Simulation summary

Q: What does WC give for NiIrTi2Si2 (P21/m, #11)?
A: The density of states within about 0.4 eV of the Fermi energy is 0.674 states/eV per atom.

When MgO (Fm-3m) is measured, the formation enthalpy is -603 kJ/mol (from combustion enthalpy of the element).
Task: estimate the SevenNet-l3i5 (machine-learned potential) result for h-MgO (P63/mmc, #194).
Answer: heat of formation -2.7 eV per atom

Q: What does SevenNet-l3i5+D3(BJ) (machine-learned potential) give for GaIn3Se4 (P3m1, #156)?
A: The heat of formation is -0.5 eV per atom.

Task: estimate the DFT-r2SCAN result for MoWS4 (P-3m1, #164) (remark: doubtful: it includes the strain energy of another functional's geometry).
Answer: heat of formation -1.0 eV per atom

When GaCuO2 (R-3m) at ambient pressure is measured, the volume is 11.32 Å³/atom (diffraction).
Q: What does PET-OMat-S (machine-learned potential) give for GaCuO2 (Cmc21, #36) (at 10 GPa)?
A: The volume per atom is 11 Å³ per atom.

Q: What does DFT-PBEsol give for SnCu2SiO6 (R3, #146)?
A: The ρ is 6.109 g cm⁻³, the average nearest-neighbour interatomic distance is 1.877 Å, the cell length a is 5.068 Å, the c lattice constant is 13.56 Å and the avg. NN distance at the Cu site (6 neighbors) is 2.123 Å.

Task: estimate the DFT-PBE result for TaZrHfN3 (P-3m1, #164).
Answer: volume per atom 11 Å³ per atom

Q: What does PET-MAD-S 1.6 (machine-learned potential) give for WVCN (Pmn21, #31)?
A: The G_VRH is 230.6 GPa and the Hill-averaged Young's modulus is 554.7 GPa.